Computed values

Nb4Co5Ir3 (P2/m)
functional: r2SCAN meta-GGA
remark: doubtful
average volume per atom: 14 Å3/atom

cubic SnAlCu4 (F-43m)
functional: r2SCAN meta-GGA
average volume per atom: 14 Å3/atom

monoclinic Bi2Te2O7 (C2/m), +1% [100] uniaxial strain
functional: DFT (PBEsol)
average volume per atom: 16 Å3/atom

rhombohedral HgSr2O3 (R-3m)
functional: DFT (PBEsol)
average volume per atom: 19 Å3/atom

trigonal HgCdS2 (P3m1), (2,2) superlattice
functional: PET-OMAD-S+D3(BJ) (machine-learned potential)
average volume per atom: 24 Å3/atom

CsCuC2 (P42/mmc), -0.75% uniaxial strain along [110]
functional: PET-OMAD-S (machine-learned potential)
average volume per atom: 27 Å3/atom

tetragonal IrTi (P4/mmm)
functional: PET-OMat-S (machine-learned potential)
average volume per atom: 15 Å3/atom
lab value: volume 15.21 Å³/atom (diffraction)

NbVW (P-3m1)
functional: DFT (PBEsol)
average volume per atom: 15 Å3/atom

trigonal Ge3Ga3Sb3SeS2 (P31m), -1% [11-20] uniaxial strain
functional: MACE-MPA-0+D3(BJ) (machine-learned potential)
average volume per atom: 26 Å3/atom

rhombohedral GaScN2 (R-3m), +1.6% [11-20] uniaxial strain
functional: SCAN+rVV10
average volume per atom: 10 Å3/atom

CSi3 (Pmn21)
functional: DFT-LDA
average volume per atom: 14 Å3/atom

trigonal Ga3PAs2 (P3m1)
functional: PET-OMAD-S (machine-learned potential)
average volume per atom: 22 Å3/atom

chalcopyrite beryllium silicon nitride
functional: DFT-LDA
average volume per atom: 8 Å3/atom
lab value: BeSiN2 (Pna21): volume 8.36 Å³/atom (diffraction)

rhombohedral NaGeCl3 (R3c), (0001) biaxial strain, ε = +1.5%
functional: r2SCAN meta-GGA
average volume per atom: 30 Å3/atom

Zn3S2Te (P63mc)
functional: DFT (PBEsol)
average volume per atom: 22 Å3/atom

NiCuTe (F-43m), -2% biaxial strain in the (001) plane
functional: r2SCAN+SOC
average volume per atom: 16 Å3/atom